With OFR2, we obtain for the calcium zirconium phosphide CaZrP in P4/nmm, tetragonal a volume of 21.7 Å^3/atom.
Calculations on O6SbTeTl in P312, trigonal with DFT (PBEsol) yield a volume of 16.6 Å^3/atom.
With DFT (PBEsol), we obtain for VRuIrGa intermetallic in F-43m, cubic (4.5 GPa) a volume of 13.2 Å^3/atom.
Calculations on Zr2CoNi intermetallic in P21/m, monoclinic ((001)-plane biaxial strain: -0.5%) with EAM (force field) (remark: doubtful: it relaxed to a cell whose proportions differ from the given one's by over 8%) yield a volume of 16.0 Å^3/atom.
Calculations on Mo2IrNi intermetallic in Pmmm, orthorhombic with optPBE-vdW yield a volume of 14.3 Å^3/atom.
With WC, we obtain for TiIn3 intermetallic in I4/mmm, tetragonal a volume of 20.5 Å^3/atom.
Calculations on the cesium copper selenide CsCuSe in Cmcm, orthorhombic with WC yield a volume of 39.7 Å^3/atom.
With MACE-MPA-0+D3(BJ) (machine-learned potential), we obtain for CInOY in P63mc, hexagonal a volume of 16.1 Å^3/atom.
With WC, we obtain for RbCdP in P-6m2 a volume of 29.4 Å^3/atom.
Calculations on the potassium gold iodide K3AuI2 in I4/mmm, tetragonal with DFT-LDA yield a volume of 37.5 Å^3/atom.
With PET-OMAD-S (machine-learned potential), we obtain for CrB-type SiY in Cmcm, orthorhombic a volume of 21.0 Å^3/atom.
With DFT (r2SCAN), we obtain for the scandium tungsten oxide Sc6WO12 in R-3, rhombohedral a volume of 11.3 Å^3/atom. In the lab, it shows a volume of 11.66 Å³/atom (diffraction).
With DFT-LDA, we obtain for ordered In0.2Al0.8N in R-3m, rhombohedral (8 GPa) a volume of 8.7 Å^3/atom.
With hybrid DFT (HSE06), we obtain for the niobium titanium germanide NbTiGe2 in P2/m, monoclinic a volume of 16.3 Å^3/atom.
Calculations on the rubidium lithium antimonide RbLi2Sb in R3m, rhombohedral with DFT (r2SCAN) yield a volume of 32.5 Å^3/atom.
Calculations on TiSnTaSe6 in P3m1 with BEEF-vdW yield a volume of 25.8 Å^3/atom.
With WC, we obtain for the zirconium tungsten silicide ZrW2Si6 in C222, orthorhombic a volume of 14.3 Å^3/atom.
With MS-B86bl, we obtain for Y3Au2In intermetallic in P4/mmm, tetragonal ((100)-plane biaxial strain: +2%) a volume of 24.8 Å^3/atom.
Calculations on MoRu2Ni intermetallic in P-6m2, hexagonal (3 GPa) with hybrid DFT (HSE06) yield a volume of 13.1 Å^3/atom.
With PET-MAD-S 1.6 (machine-learned potential), we obtain for InGa2N3 in Imm2 a volume of 12.6 Å^3/atom.
Calculations on the tin selenide SnSe2 in R-3m, rhombohedral with rVV10 yield a volume of 27.6 Å^3/atom. As measured, SnSe2 (P-3m1) has a volume of 25.74 Å³/atom (diffraction).
Calculations on Cs2GeF4Br2 in I4/mmm with SevenNet-0 (machine-learned potential) yield a volume of 29.8 Å^3/atom.
Calculations on the hafnium niobium carbide Hf2NbC3 in P-3m1, trigonal (+1.6% axial strain in the [0001] direction) with MACE-MPA-0 (machine-learned potential) yield a volume of 12.2 Å^3/atom.
Calculations on K2SiP2 in Ibam with DFT (PBEsol) yield a volume of 26.6 Å^3/atom.
With hybrid DFT (HSE06), we obtain for Sc4TiO8 in C2/m (-1.5% biaxial strain in the (010) plane) a volume of 11.9 Å^3/atom.
Calculations on NiAuIn intermetallic in Imma, orthorhombic (+2% axial strain in the [010] direction) with HISS+SOC yield a volume of 18.2 Å^3/atom.
Calculations on BiPY2 in P4/nmm, tetragonal with hybrid DFT (HSE06) yield a volume of 30.4 Å^3/atom.
Calculations on NiAs-type MgSe in P63/mmc with DFT (r2SCAN) yield a volume of 20.5 Å^3/atom.
Calculations on the titanium gold arsenide Ti6AuAs2 in P-62m, hexagonal with DFT (r2SCAN) yield a volume of 16.6 Å^3/atom.
Calculations on HfSc3Ta4Ga4 in I4mm (-1.5% uniaxial strain along [100]) with DFT (PBEsol) yield a volume of 18.5 Å^3/atom.
Calculations on HSbSi in P3m1, trigonal with rev-vdW-DF2 yield a volume of 23.4 Å^3/atom.
With r2SCAN+D4, we obtain for ordered ZnSe0.25S0.5Te0.25 in Cm, monoclinic (+2.4% axial strain in the [100] direction) a volume of 22.5 Å^3/atom.